Simulation summary

Task: estimate the DFT-PBE result for a 2D sheet of W2S3Se [Cm, No. 8] (5 layers) (remark: doubtful).
Answer: WF 5.5 eV

Q: What does PBEsol+D3(BJ) give for I replacing Te in In2Ga2Se3Te [P3m1, No. 156] (1 in 4)?
A: The calculated max. energy gap near E_F is 0.224 eV and the calculated energy separation between the highest filled and lowest empty states is 0.000 eV.

Q: What does revTPSS give for Hf3TiC4 [Cmmm, No. 65]?
A: The D(E) averaged from about 0.4 eV below to about 0.4 eV above E_F is 0.156 states/eV per atom.

Task: estimate the HSE06@PBE result for the (11-20) surface plane of wurtzite SnC [P63mc, No. 186] (10.7 Å film, hydrogen-capped).
Answer: calculated direct band gap 2.771 eV

Task: estimate the rev-vdW-DF2 result for the (100) surface plane of Ru2CoAl3 [Cmmm, No. 65] (8.3 Å film).
Answer: D(E) averaged from about 0.2 eV below to about 0.2 eV above E_F 0.912 states/eV per atom

Task: estimate the DFT-HSE06 result for a 2D sheet of Pb6SnGeI16.
Answer: IP 6.4 eV

Q: What does PET-OMat-S (machine-learned potential) give for the (001) surface plane of WGe2 [I4/mmm, No. 139] (16.6 Å film)?
A: The γ_surf is 1.3 J/m2.

Task: estimate the PBE+D3(BJ) result for InSb.
Answer: V/N 36 Å³/atom
In the lab, it shows a volume of 34.12 Å³/atom (diffraction).

Task: estimate the DFT-r2SCAN result for the (11-20) surface plane of Cs2O [R-3m, No. 166] (12.8 Å film).
Answer: IP 1.9 eV

Q: What does MACE-MPA-0 (machine-learned potential) give for Cd2AsBr [P3m1, No. 156]?
A: The V/N is 28 Å³/atom.

Task: estimate the LAK result for the (0001) surface plane of Mg3P2 [P-3m1, No. 164] (13.0 Å film).
Answer: IP 4.0 eV

Task: estimate the DFT-PBEsol result for C substituting for B in YRu3B2 [P6/mmm] (16.7% C).
Answer: D(E) averaged from about 0.4 eV below to about 0.4 eV above E_F 0.604 states/eV per atom

Task: estimate the DFT-PBEsol result for the (11-20) surface plane of PbSiGe2 [P3m1, No. 156] (4.1 Å film).
Answer: average nearest-neighbor distance ⟨d_NN⟩ 2.441 Å, height difference between the highest and lowest nuclei in the film 3.764 Å and shortest interatomic distance 2.318 Å

Q: What does r2SCAN+D3(BJ) give for a 2D sheet of H4MgCdO4 [C2/m, No. 12] (2 layers)?
A: The average electron effective mass is 0.47 m0.

Task: estimate the DFT-PBEsol result for SrCaCu3O5 [Imm2, No. 44].
Answer: density ρ 5.657 g/cc, average nearest-neighbor distance ⟨d_NN⟩ 2.041 Å, a-axis lattice constant 3.272 Å, cell length b 3.884 Å, cell parameter along the c axis 18.40 Å and average distance from Sr to its 8 nearest neighbors 2.580 Å

Q: What does PET-OMAD-S (machine-learned potential) give for the neutral Te self-interstitial in CdHgZnTe3 [Imm2, No. 44] (30-atom cell, from the pure elements)?
A: The ΔE_f is 1.6 eV.

Task: estimate the rev-vdW-DF2 result for a sheet of alpha-SnSe [Pnma] (1 layer).
Answer: average nearest-neighbor distance ⟨d_NN⟩ 2.722 Å, thickness between the outermost atoms 2.803 Å, a-axis lattice constant 4.272 Å and cell length b 4.341 Å

Task: estimate the HSEsol result for a slab model of the (100) surface of Ba2SnPbO6 (about 9 Å thick, with Se for the outermost O).
Answer: conduction band minimum below the vacuum level 6.3 eV

Task: estimate the DFT-PBE result for the (001) surface plane of Nb (16.5 Å film).
Answer: D(E) averaged from about 0.2 eV below to about 0.2 eV above E_F 1.352 states/eV per atom

Task: estimate the DFT-PBE result for the (10-11) surface of CaZn2Sb2 [P-3m1] (3.5 Å film).
Answer: IP 4.3 eV

Q: What does DFT-PBE give for the (11-20) surface plane of InGaAs2 [P3m1, No. 156] (4.2 Å film)?
A: The average nearest-neighbor distance ⟨d_NN⟩ is 2.483 Å, the height difference between the highest and lowest nuclei in the film is 2.802 Å and the shortest interatomic distance is 2.435 Å.

Q: What does DFT-PBE give for the (11-20) surface plane of BeZnSe2 [P3m1, No. 156] (7.7 Å film)?
A: The calculated direct band gap is 2.656 eV.

Task: estimate the DFT-r2SCAN result for In3As2Sb [I-4m2, No. 119].
Answer: a-axis lattice constant 4.433 Å, cell parameter along the c axis 18.74 Å, density ρ 5.556 g/cc, average nearest-neighbor distance ⟨d_NN⟩ 2.691 Å and shortest interatomic distance 2.668 Å

Task: estimate the DFT-r2SCAN result for Al2In2Sb3As [Cmm2, No. 35] (remark: doubtful: it includes the strain energy of another functional's geometry).
Answer: formation energy -0.3 eV/atom